DFT results

According to PBEsol, YAlO₃ in R3̄ (at a pressure of 8 GPa) has a lattice constant a of 5.152 Å, a lattice constant c of 14.03 Å, a density of 5.063 g/cm³, a mean distance to the nearest neighbour of 1.943 Å, a shortest distance from Y to its first shell of neighbours of 2.142 Å and a longest distance from Y to its first shell of neighbours of 2.336 Å. In the lab, YAlO3 (perovskite, Pnma) at ambient pressure shows a density of 5.35 g/cm³ (from unit-cell volume).
At the PBE level, W₂MoCrN₄ in Cm ((100) in-plane biaxial strain of -1.5%) (remark: doubtful) shows a lattice constant a of 12.31 Å, a lattice constant b of 2.789 Å, a lattice constant c of 4.836 Å, a density of 12.43 g/cm³, a mean distance to the nearest neighbour of 2.106 Å and a shortest distance from Cr to its first shell of neighbours of 2.080 Å.
According to PBE, CdZn3S2Se2 in P3m1 (at 8 GPa) has a lattice constant a of 3.856 Å, a lattice constant c of 12.93 Å, a density of 5.292 g/cm³ and a mean distance to the nearest neighbour of 2.353 Å.
According to r2SCAN, Ti2Pt2GeSi in Pmn21 (-1% uniaxial strain along [010]) has a lattice constant a of 3.850 Å, a lattice constant b of 6.335 Å, a lattice constant c of 7.444 Å, a density of 10.73 g/cm³, a mean distance to the nearest neighbour of 2.493 Å and a shortest distance from Ti to its first shell of neighbours of 2.642 Å.
According to PBEsol, W₂CoNi in Fm3̄m (at a pressure of 6 GPa) has a lattice constant a of 5.880 Å, a density of 15.85 g/cm³, a mean distance to the nearest neighbour of 2.546 Å and a mean distance from the W site to its 8 nearest neighbours of 2.546 Å.
At the PBEsol level, wurtzite ZnSe shows a lattice constant a of 3.980 Å, a lattice constant c of 6.540 Å, a density of 5.345 g/cm³ and a mean distance to the nearest neighbour of 2.441 Å. Experiment gives ZnSe (P63mc) a = 3.98, c = 6.53 Å (wurtzite) and a density of 5.26 g/cm³ (wurtzite, 300 K).
According to PBE+U, EuYGaSi₃ in Pnma has a lattice constant a of 6.731 Å, a lattice constant b of 4.288 Å and a lattice constant c of 17.91 Å.
According to PBE, TiPt₂CoSi₄ in Pm (under uniaxial strain of +0.75% in the [010] direction) has a lattice constant a of 5.444 Å, a lattice constant b of 3.517 Å, a lattice constant c of 6.138 Å, a density of 8.609 g/cm³, a mean distance to the nearest neighbour of 2.406 Å and a shortest distance from Co to its first shell of neighbours of 2.329 Å.
At the PBE+U level, perovskite GdNiO₃ in Pnma shows a lattice constant a of 5.593 Å, a lattice constant b of 7.599 Å and a lattice constant c of 5.302 Å. Experiment gives GdNiO3 (Pnma) a = 5.49, b = 7.512, c = 5.26 Å (powder, 303 K, synchrotron X-ray diffraction, on the paper's own axes).
According to PBEsol, FeTaO₄ in F222 (under uniaxial strain of -0.8% in the [100] direction) has a lattice constant a of 5.415 Å, a lattice constant b of 5.416 Å, a lattice constant c of 9.965 Å, a density of 6.836 g/cm³, a mean distance to the nearest neighbour of 1.961 Å and a shortest distance from Fe to its first shell of neighbours of 1.967 Å.
According to PBEsol, ZrSnO₄ in Cmmm ((010) in-plane biaxial strain of -3%) has a lattice constant a of 6.597 Å, a lattice constant b of 6.936 Å, a lattice constant c of 3.115 Å, a density of 6.382 g/cm³, a mean distance to the nearest neighbour of 2.026 Å and a shortest distance from Sn to its first shell of neighbours of 1.998 Å.
At the PBEsol level, HfTa₃O₈ in R3̄ (at a pressure of 4.5 GPa) shows a lattice constant a of 7.258 Å, a lattice constant c of 8.378 Å, a density of 11.07 g/cm³, a mean distance to the nearest neighbour of 2.028 Å, a shortest distance from Ta to its first shell of neighbours of 2.005 Å and a longest distance from Ta to its first shell of neighbours of 2.095 Å.